orthorhombic ordered Hf0.25Zr0.25Ti0.5Se2 (Cmm2, No. 35)
functional: SevenNet-0+D3(BJ) (machine-learned potential)
volume: 24.1 Å³ per atom

trigonal ordered In0.5Ga0.5P0.5Sb0.5 (P3m1, No. 156), +2.4% biaxial strain in the (0001) plane
functional: PBE
lattice constant a: 4.393 Å
lattice constant c: 7.000 Å
density: 4.788 g/cm³
mean distance to the nearest neighbour: 2.543 Å
shortest distance from Sb to its first shell of neighbours: 2.698 Å
longest distance from Sb to its first shell of neighbours: 2.875 Å

Ca2STe (P-6m2)
functional: MACE-MPA-0 (machine-learned potential)
remark: without LO-TO splitting
highest zone-center phonon frequency: 215 cm⁻¹

tetragonal Al2MoO6 (P4_2/mnm, No. 136)
functional: HSE06
theoretical band gap: 2.18 eV

Ge2SSe, sheet, +2% biaxial strain in its plane
functional: WC
theoretical smallest direct gap: 1.209 eV

cubic Sr2MgWO6 (Fm-3m, No. 225), +1.2% biaxial strain in the (001) plane
functional: PET-MAD-S 1.6 (machine-learned potential)
energy relative to the unstrained cell: 2.983 meV/atom
mean in-plane stress, positive in tension: 3.195 GPa

α-GeTe (R3m, No. 160), -1.5% biaxial strain in the (11-20) plane
functional: PBEsol
energy relative to the unstrained cell: 4.078 meV/atom
mean in-plane stress, positive in tension: -1.651 GPa

Sr2HfGeO6 (Fm-3m), on the lattice of Sr2HfSnO6
functional: r2SCAN
mean distance to the nearest neighbour: 2.167 Å
mean distance from the Ge site to its 6 nearest neighbours: 1.966 Å

trigonal CrMoN2 (P-3m1, No. 164), +1.2% biaxial strain in the (0001) plane
functional: PBE
remark: doubtful
lattice constant a: 2.830 Å
lattice constant c: 5.365 Å
density: 7.850 g/cm³
mean distance to the nearest neighbour: 2.085 Å
shortest distance from N to its first shell of neighbours: 2.055 Å
longest distance from N to its first shell of neighbours: 2.176 Å

PtSe2, sheet, -1.2% uniaxial strain in its plane, at right angles to a shortest lattice vector
functional: PW91
remark: doubtful: the k-points may have missed a band edge, or a crossing of bands
mean electron effective mass: 0.28 electron masses

trigonal InGa2Al3As6 (P31m, No. 157)
functional: PBE
theoretical band gap: 0.63 eV

trigonal MgZnAsF (P3m1, No. 156)
functional: PBEsol
remark: without LO-TO splitting
highest zone-center phonon frequency: 401 cm⁻¹

rock salt NbN
functional: r2SCAN+rVV10
volume: 11.0 Å³ per atom
measured: volume = 10.52 Å³/atom (diffraction)

GaSe, 2D sheet
functional: HSE06@PBE
theoretical smallest direct gap: 2.890 eV

monoclinic Ge2Si (C2/m, No. 12)
functional: LDA
lowest optical phonon at the zone centre (negative if imaginary): 89.95 cm⁻¹

monoclinic Sn2Ge5Te7 (C2/m, No. 12)
functional: LDA
formation energy: -0.14 eV per atom